Compound	Symmetry	Case	experimental value	Functional	Remark	Result
Ag2CdGeS4	I-4	-	Ag2CdGeS4 (orthorhombic, Pna2_1, Pna21): band gap = 2.32 eV	HSEsol	-	computed Eg^dir 1.831 eV
NiP2Y	I-4m2	-	-	SevenNet-0 (machine-learned potential)	-	formation enthalpy -1.1 eV/atom
In3GaAs3Bi	R3m	-	-	PET-OMat-S (machine-learned potential)	metallic, and in good metals electrons carry most of the heat; the lattice part leaves out scattering by electrons, so may be too high	min. optical phonon freq. at Γ (imag. as negative) 28.50 cm⁻¹; Tr(κL)/3 at room temperature 7.110 W m-1 K-1; κph(300 K) perpendicular to the c axis 7.983 W m-1 K-1; lattice thermal conductivity in the c direction at room temperature 5.365 W m-1 K-1; Tr(κL)/3 at room temperature with zero isotopic mass variance 7.122 W m-1 K-1
palladium	-	(111) in-plane biaxial strain of +1.5%, no out-of-plane cell relaxation	unstrained Pd (Fm-3m): band gap = 0 eV (a metal, no gap)	r2SCAN meta-GGA	-	computed VBM–CBM gap 0.0 eV
Al2Mg2S2Se3	P-3m1	-	-	r2SCAN+D3(BJ)	without LO-TO splitting	top zone-centre optical mode 582 cm⁻¹
IrO3Sr2	Immm	-	-	DFT (PBEsol)	-	computed VBM–CBM gap 0.0 eV
CaZnCN	P4/nmm	-	-	HSE06 hybrid DFT	-	D(E) averaged from about 0.2 eV below to about 0.2 eV above EF 0.191 states/eV per atom
HgI4Ti2	C2/m	-	-	HSEsol	-	computed VBM–CBM gap 0.3 eV
CuTa3Zn2	P4/mmm	-	-	rVV10	-	D(E) averaged from about 0.2 eV below to about 0.2 eV above EF 0.566 states/eV per atom
strontium aluminum niobate	I4/m	uniaxial [110] strain of +1.2%	-	DFT (PBEsol)	-	c-axis length 7.747 Å; density 5.519 g/cm³; mean nearest-neighbor separation 2.072 Å; shortest bond length from Al to its first coordination sphere 1.899 Å; maximum first-shell Al–neighbour separation r_max 1.939 Å; average transverse strain -0.304 %
ordered Sn0.375Si0.625	R3m	at 8 gigapascals	-	DFT (PBEsol)	-	mean atomic volume 23 Å³/atom
NiPdReSe6	P312	-	-	PBEsol+DMFT	-	computed VBM–CBM gap 0.0 eV
GaSBr	Pmn21	-	-	optB88-vdW	-	bulk modulus K 21 GPa
B2Nb4SbSn	P-6m2	-	-	r2SCAN meta-GGA	-	mean atomic volume 16 Å³/atom
silicon(IV) oxide	C2	uniaxial [100] strain of -0.75%	unstrained SiO2 (amorphous): electronic permittivity = 2.13 (293 K, square of refractive index), refractive index = 1.46 (glass)	DFT (PBEsol)	-	min. optical phonon freq. at Γ (imag. as negative) 46.25 cm⁻¹; average high-frequency dielectric constant 2.061; isotropically averaged refractive index n(λ → ∞) 1.436
Ba2MgO3	Immm	-	-	DFT (PBEsol)	-	computed VBM–CBM gap 1.8 eV
Sc2NiAg	P4/mmm	-	-	HSE06 hybrid DFT	-	mean atomic volume 18 Å³/atom
Pt2AuZn3	P4/mmm	at 4.5 GPa	-	r2SCAN+D3(BJ)-ATM	-	mean atomic volume 14 Å³/atom
AlAuTe2	I-42d	-	-	B3LYP	-	mean atomic volume 32 Å³/atom
MnPbPd2	Fm-3m	(001) in-plane biaxial strain of +2.4%	-	LAK	-	mean atomic volume 19 Å³/atom
tricopper nitride	Pm-3m	(001) in-plane biaxial strain of +0.75%	unstrained Cu3N (Pm-3m): volume = 13.87 Å³/atom (diffraction)	PBEsol+D3(BJ)	-	mean atomic volume 13 Å³/atom
Hf2W	C2/m	-	-	r2SCAN meta-GGA	-	bulk modulus K 140 GPa
BGaP2	P-4m2	-	-	DFT (PBEsol)	-	mean atomic volume 15 Å³/atom
CaO7Ti2Zr	C2	-	-	r2SCAN meta-GGA	-	mean atomic volume 14 Å³/atom
AuTi3	P4/mmm	(001) in-plane biaxial strain of +2%	-	WC	-	D(E) averaged from about 0.2 eV below to about 0.2 eV above EF 1.015 states/eV per atom; Fermi-surface average of vF 2.173 10⁵ m/s
Al3P2As	P3m1	-0.75% uniaxial strain along [1-100]	-	HSE06 hybrid DFT	-	computed Eg^dir 3.274 eV
MgHg6Se5Te2	R3m	-	-	r2SCAN meta-GGA	-	density 7.216 g/cm³; mean nearest-neighbor separation 2.689 Å; a 4.443 Å; c-axis length 75.84 Å; average distance from the Hg site to its 4 nearest neighbors 2.720 Å
ordered Mg0.2Zn0.8Se	I-4m2	-	-	HSE06 hybrid DFT	-	bulk modulus K 59 GPa
B6Cr3Mo2W	C2	with the lattice vectors of Ta3Mo2WB6	-	HSE06 hybrid DFT	-	computed VBM–CBM gap 0.0 eV
F6RhSb	R-3	-	-	WC	-	mean atomic volume 15 Å³/atom
In2N4ScY	P4/mmm	-	-	HSE06 hybrid DFT	-	mean atomic volume 13 Å³/atom
LaTiTaO6	P-31c	+0.5% biaxial strain in the (0001) plane	-	DFT-LDA	-	computed VBM–CBM gap 3.5 eV